Computed values

With DFT-PBEsol, we obtain for FeLaO3 (Pm-3m, #221) (at 3 GPa) an average volume per atom of 10.9 Å³ per atom. In the lab, FeLaO3 (Pnma) at ambient pressure shows a volume of 12.10 Å³/atom (50 K, diffraction).
With DFT-PBE, we obtain for Hg2SeTe (Pmmm, #47) an average volume per atom of 26.7 Å³ per atom.
With DFT-PBEsol, we obtain for MoW2Si6 (C2/m, #12) (+0.5% biaxial strain in the (001) plane) an average volume per atom of 13.5 Å³ per atom.
Calculations on Heusler TiFe2Sn (Fm-3m) with CHGNet 0.3.0 (machine-learned potential) yield an average volume per atom of 13.8 Å³ per atom. Experimentally, it has a volume of 14.01 Å³/atom (diffraction).